First-principles data

compound; symmetry; case; experiment; functional; remark; result
MgTe (magnesium telluride); P4_2/mnm, #136; uniaxial [100] strain of +0.5%; -; RS-DDH; -; "optical absorption threshold at 10 per micron 4.350 eV; R(589 nm) 15.26 %; real refractive index (589 nm) 2.282; extinction coefficient κ (λ = 589 nm) 0.000; real refractive index (193 nm) 2.244; extinction coefficient κ (λ = 193 nm) 2.148"
ScRhPb intermetallic; Pnma, #62; -; -; HSE; -; average volume per atom 20.1 Å3/atom
Cs3CuGe4 (cesium copper germanide); Pmmn, #59; -; -; LDA; -; conduction-band effective mass 0.88 mₑ
Hf2ZrVN4 (hafnium zirconium vanadium nitride); Pmmm, #47; at the lattice parameters of Hf2ZrTiN4; -; r²SCAN; -; net spin moment 0.27 μ_B/atom
AlInTa2O8; Cm; -; -; N12; doubtful; conduction-band effective mass 1.99 mₑ
TiGaF6; R-3; -; -; SevenNet-0 (machine-learned potential); -; min. optical phonon freq. at Γ (imag. as negative) 52.34 cm^-1
CdBr3 (cadmium bromide); C2, #5; -; -; GGA-PBEsol; -; conduction-band effective mass 0.84 mₑ
Ni7Ga3 intermetallic; C2/m, #12; -; -; GAM; doubtful: it includes the strain energy of another functional's geometry; E_f -0.46 eV atom⁻¹
Fe3GaN (iron gallium nitride); Cmcm, #63; +1% biaxial strain parallel to (001); -; GGA-PBEsol; -; average volume per atom 10.4 Å3/atom
HfZrCu2Ga2; P-6m2; +1% uniaxial strain along [0001]; -; r²SCAN; -; mean lateral strain ε_lat -0.297 %
CuPS3; P42/mnm; -; -; GGA-PBEsol; -; mh* (harmonic average over directions) 1.198 mₑ
ZrSnSSe3; -; freestanding sheet; -; HSE; -; calculated band gap 0.57 eV
BaRh2O6; P-31m; -; -; TM; doubtful: the average over energy may be far from the value at the Fermi level itself, and can even change the other way; density of states within about 0.2 eV of the Fermi energy 0.548 states/eV per atom
ScZnAlSn intermetallic; Pmmm, #47; -; -; SevenNet-l3i5 (machine-learned potential); -; E_f -0.40 eV atom⁻¹
Ba2N (barium nitride); R-3m, #166; -; -; r2SCAN+D3(BJ); -; "density of states within about 0.2 eV of the Fermi energy 0.537 states/eV per atom; mean carrier speed at the Fermi energy 3.096 10⁵ m/s"
UCoGa5; P4/mmm; +1% uniaxial strain along [001]; unstrained UCoGa5 (P4/mmm): volume = 17.21 Å³/atom (diffraction); r²SCAN; -; average volume per atom 16.8 Å3/atom
MgTaCoAu intermetallic; P4mm, #99; -; -; GGA-PBEsol; -; E_f -0.19 eV atom⁻¹
WCo2 intermetallic; C2/m, #12; -; -; HSE; -; average volume per atom 11.7 Å3/atom
AgGaTe2 (silver gallium telluride); P-4m2, #115; -; AgGaTe2 (I-42d): bulk modulus = 41.2 GPa (by x-ray diffraction under pressure, on a powder); r²SCAN; -; B0 47 GPa
VC (vanadium carbide); P6_3/mmc, #194; wurtzite input cell; VC (Fm-3m): formation enthalpy = -100.9 kJ/mol (298 K); HSE; doubtful: it includes the strain energy of another functional's geometry; E_f -0.47 eV atom⁻¹
InNbO4; P2/c; -; -; HSE; -; "optical absorption threshold at 10 per micron 5.209 eV; R(589 nm) 13.48 %; real refractive index (589 nm) 2.161; extinction coefficient κ (λ = 589 nm) 0.000; real refractive index (193 nm) 2.581; extinction coefficient κ (λ = 193 nm) 1.454"
Ti8MnWCo2 intermetallic; C2/m, #12; -; -; BEEF-vdW; -; density of states within about 0.4 eV of the Fermi energy 1.346 states/eV per atom
Al3As2Sb; P-3m1; -; -; r²SCAN; -; "theoretical density 4.894 g/cm³; average nearest-neighbor distance 2.653 Å; lattice parameter a 3.766 Å; lattice parameter c 9.736 Å; Al-site bond length averaged over the 6 nearest neighbours 2.719 Å"
Pt7Ni intermetallic; Fm-3m, #225; uniaxial [111] strain of -3%; -; LDA; -; net spin moment 0.18 μ_B/atom